Simulation summary

Measurements on NiAs (P63/mmc) find a formation enthalpy of -72 kJ/mol, or -0.373 eV/atom (hexagonal, 298 K). Within SevenNet-l3i5 (machine-learned potential), nickeline (NiAs) (space group P6<sub>3</sub>/mmc, No. 194) (input structure in space group P63/mmc) is found to have a formation energy of -0.30 eV per atom.
As measured, GaAlO3 (alloy, R-3c) has a band gap of 6.45 eV (film, XPS energy-loss onset). Within r2SCAN, GaAlO<sub>3</sub> (space group R3c, No. 161) is found to have a computed band gap of 4.70 eV.
Within PBE, Cu2InGaSe4 (space group I-42m) (+0.75% uniaxial strain along [001]) is found to have a volume of 24.1 Å³ per atom.
Within PET-MAD-S 1.6 (machine-learned potential), Hg<sub>4</sub>S<sub>3</sub>Te (space group Cm, No. 8) (remark: without LO-TO splitting) is found to have a highest zone-center phonon frequency of 263 cm⁻¹.
Within PBE+D3(BJ), SnPtS<sub>4</sub> (space group C2/m, No. 12) is found to have a volume of 20.8 Å³ per atom.
Zn4SSe2Te (space group Cm) was studied in PBEsol, where its hole mass (harmonic mean over directions) equals 0.240 m_e.
Within PBEsol, Sr<sub>4</sub>ZrTi<sub>3</sub>O<sub>12</sub> (space group Pmmm, No. 47) (P = 2 GPa) is found to have a mean electron effective mass of 0.59 electron masses.
AgSbCrO<sub>4</sub> (space group Imma, No. 74) was studied in PBE+U, where its lattice constant a equals 6.065 Å, its lattice constant b equals 6.279 Å and its lattice constant c equals 10.22 Å.